Q: What does HSE06 with spin-orbit coupling give for CsPbH₃ [No. 160]?
A: The HSE06 band gap including spin-orbit coupling is 1.92 eV, the VB-edge spin splitting Δv from HSE06 is 273 meV, the HSE06 linear spin-splitting constant α_VBM is 1.78 eV Å, the Rashba character of the spin texture around the valence band maximum in HSE06 is 100 %, the uniaxial share of the spin texture around the valence band maximum, calculated with HSE06 is 50 % and the overall uniaxial spin fraction at the valence band maximum in HSE06 is 50 %.

Task: estimate the phonons alone in r²SCAN, at 300 K result for Ti₂InC MAX phase (spin-orbit: if heavy).
Answer: phonon-limited electrical resistivity at 300 K (r2SCAN, including any spin-orbit correction) 11.88 μΩ-cm and electron λ_mfp (300 K, r2SCAN, any SOC correction applied) 18.3 nm

Task: estimate the r²SCAN result for AlVO₄ [No. 74].
Answer: mass density 4.12 g cm⁻³, energy relative to the most stable decomposition products 53 meV per atom and cohesion energy 6.06 eV per atom

Q: What does LDA give for Ti₂Ta₂C₃Cl₂ [No. 164]?
A: The modulus of rigidity is 48 GPa and the tensile modulus is 123 GPa.

Q: What does r²SCAN give for Na₂BiSbSe₄ [No. 8] (remark: without LO-TO splitting)?
A: The highest optical phonon frequency at Γ is 209 cm^-1.

Task: estimate the r²SCAN result for Y₄C₂Se [No. 166].
Answer: rms electron velocity at the Fermi level 3.57 10⁵ m/s, ωp,a 2.91 eV, ωp,b 2.91 eV, ħω_p,c 0.82 eV and average in-plane plasma frequency (r2SCAN) 2.91 eV

Task: estimate the r²SCAN result for Ni₂FeS₃ [No. 189].
Answer: maximum magnetic moment on an individual atom 3.19 μB and magnetization 0.00 T

Task: estimate the Boltzmann equation in r²SCAN+U result for CuO [No. 131] (temperature: 300).
Answer: mean phonon Γ/ω at 300 K (r2SCAN+U BTE) 0.79 % and coherence fraction κC/κL at 300 K (r2SCAN+U, BTE) 0.61 %

Q: What does HSEsol give for HgSn2Se3 [R3m]?
A: The formation energy per atom is -0.4 eV per atom.

Q: What does r²SCAN give for the (100) surface plane of BaPt [No. 225]?
A: The VBM depth below vacuum is 4.0 eV.

Q: What does HSE give for BeB₂O₄ [No. 122]?
A: The calculated min. direct gap is 9.90 eV.

Q: What does r²SCAN+U give for Cs₂Mo₂O₇ [No. 9]?
A: The V/N is 20 Å^3/atom.
In experiments on Cs2Mo2O7 (P21/c), the volume is 19.39 Å³/atom (293 K, diffraction).

Task: estimate the r²SCAN result for InHfTaO₆ [No. 102] (temperature: 300).
Answer: r2SCAN-BTE phonon thermal conductivity at 300 K, maximised over all directions 12.79 W/m·K, average LTC at 300 K excluding isotope scattering, from r2SCAN Boltzmann transport calculations 12.48 W/m·K, τ_4ph⁻¹/τ_tot⁻¹ for heat-carrying modes (r2SCAN-BTE, T = 300 K) 5.7 %, phonon MFP at 50% of cumulative κL at 300 K from the Boltzmann transport equation with r2SCAN 48.5 nm, κ_lat along the a axis at 300 K from the phonon Boltzmann equation in r2SCAN 12.21 W/m·K and r2SCAN lattice thermal conductivity κL in the b direction at 300 K from the phonon Boltzmann equation 12.21 W/m·K

Q: What does BSE on r²SCAN give for (SF₃)(BF₄) [No. 62] (element: S)?
A: The Bethe-Salpeter exciton binding energy Eb of the first S 1s absorption peak is 7.5 eV and the S K-edge XLD is 2.02 Mb.

Task: estimate the r²SCAN+rVV10 result for CsKSb [No. 166].
Answer: magnetization M 0.0 Bohr magnetons per atom

Q: What does G₀W₀@r²SCAN (with r²SCAN's spin-orbit coupling added) give for YSc(BO₃)₂ [No. 148]?
A: The calculated lowest direct G₀W₀ quasiparticle gap including SOC is 8.03 eV and the smallest vertical gap minus band gap by single-shot GW including spin-orbit effects is 0.00 eV.

Task: estimate the strained cells' stresses (r²SCAN) result for Y₃InTe₆ [No. 36] (temperature: 900, bands: hse06, carriers: holes, doping: 19).
Answer: longitudinal elastic modulus (AMSET input) 70 GPa

Task: estimate the HSE06+D3 result for CTe2 [Cmce].
Answer: magnetization M 0.0 Bohr magnetons per atom

Task: estimate the r²SCAN+rVV10 result for Ni2Zr3S6 [R3].
Answer: mh* along the heaviest direction 1.01 m₀, energy separation between the highest and second-highest valence bands at the VBM k-point 0.00 eV, minimum energy spacing between the highest and second-highest valence bands near the band edge 0.00 eV and splitting between the spin-up and spin-down valence band maxima 0.00 eV

Q: What does r²SCAN give for RbTlAl₂O₄ [No. 31]?
A: The modulus of rigidity is 41 GPa and the tensile modulus is 106 GPa.

Task: estimate the Boltzmann equation in PET-MAD, on a structure that the potential relaxed and DFT didn't result for Sc₄C₃ [No. 220] (temperature: 300).
Answer: mean LTC at 300 K (phonon Boltzmann equation, machine-learned force field) 11.31 W/m·K, lattice thermal conductivity along the most conductive direction at 300 K from the Boltzmann transport equation with a machine-learned potential 11.31 W/m·K, lattice thermal conductivity along the least conductive direction at 300 K (BTE, machine-learned potential) 11.31 W/m·K, κL anisotropy (max/min) at 300 K from the phonon BTE with an ML potential 1.00, average isotopically pure lattice thermal conductivity at 300 K (BTE, machine-learning potential) 11.32 W/m·K and average phonon broadening relative to mode frequency at 300 K from the BTE with a machine-learning force field 0.98 %

Q: What does r²SCAN give for LiTi₅C₄O₂ [No. 164]?
A: The V/N is 10 Å^3/atom.

Q: What does GGA-PBEsol give for the (022̄1) surface plane of Mg₂Rh₃Sb [No. 166]?
A: The WF is 4.4 eV.

Q: What does G₀W₀@PBEsol give for AgMnSe₂ [No. 122]?
A: The τe at 2 eV (G₀W₀, PBEsol starting point) is 2.3 fs, the electron λ_inel (2 eV, G₀W₀ on PBEsol) is 0.4 nm, the electron λ_inel (5 eV, G₀W₀ on PBEsol) is 0.9 nm, the hole lifetime at 2 eV (G0W0 on PBEsol) is 2.4 fs and the hole inelastic mean free path at 2 eV (G0W0 on top of PBEsol) is 0.5 nm.

Task: estimate the r²SCAN result for α-SnSe.
Answer: V/N 28 Å^3/atom
In the lab, SnSe (Fm-3m) shows a volume of 27.27 Å³/atom (diffraction).

Task: estimate the r²SCAN result for MgHf₃N₄ [No. 194].
Answer: spin polarization of the current (negative for minority spin) 0.00 %, lowest plasma frequency ωp along any direction 1.54 eV, maximum plasma frequency over all directions 1.93 eV, bulk resistivity times mean free path, ρ0λ 61.7 10⁻¹⁶ Ω m², resistivity × electron MFP, best axis 53.1 10⁻¹⁶ Ω m² and ρλ along the worst axis 91.4 10⁻¹⁶ Ω m²

Task: estimate the AMSET without the carriers' screening of phonons (r²SCAN's bands fitted to HSE06's, with spin-orbit coupling) result for CdAsP [No. 24] (temperature: 600, bands: hse06, carriers: holes, doping: 19).
Answer: Seebeck coefficient calculated with AMSET at 600 K and a hole concentration of 10¹⁹ cm⁻³ 415 μV/K, maximum p-type power factor at 600 K from AMSET 26.3 μW/(cm K²), (S²σ)_max for hole doping along the highest-PF axis (AMSET, T = 600 K) 38.4 μW/(cm K²), AMSET peak σS² along the most favorable axis divided by σS² along the least favorable axis at equal p-type doping and 600 K 2.5 and dimensionless figure of merit at 600 K, optimized over hole concentration, for an assumed phonon thermal conductivity 0.91

Q: What does vdW-DF-cx give for TiTa₃S₈ [No. 10]?
A: The formation energy per atom is -1.2 eV per atom.

Task: estimate the r²SCAN+rVV10, for the best-conducting or the mean polarisation result for Mg₄Pd₃CuGeSb₃ [No. 160].
Answer: lowest plasmon energy for the most conductive or the average polarisation 2.14 eV

Q: What does r²SCAN+U give for La3Ni2TaO9 [P21/c]?
A: The formation energy per atom is -3.1 eV per atom.

Q: What does r²SCAN give for pyrochlore Y2Ge2O7 [Fd-3m]?
A: The optical dielectric constant calculated with r2SCAN is 4.08.

Task: estimate the r²SCAN+rVV10 result for Hg₃W₈Se₁₆ [No. 164].
Answer: formation energy per atom -0.5 eV per atom